[hybrid DFT (HSE06)] ZnTe [F-43m]: computed minimum direct band gap = 2.23 eV, computed band-gap energy (incl. SOC) = 1.92 eV [expt.: band gap 2.26 eV, band gap 2.25 eV (sphalerite, at Γ)]
[DFT (PBEsol)] In4Se3 [Pnnm], temperature: 300: c-axis lattice thermal conductivity at room temperature (BTE, PBEsol) = 0.94 W/(m K) [expt.: thermal conductivity 0.84 W/(m K) (polycrystal, 323 K, less the electrons' part, laser flash)]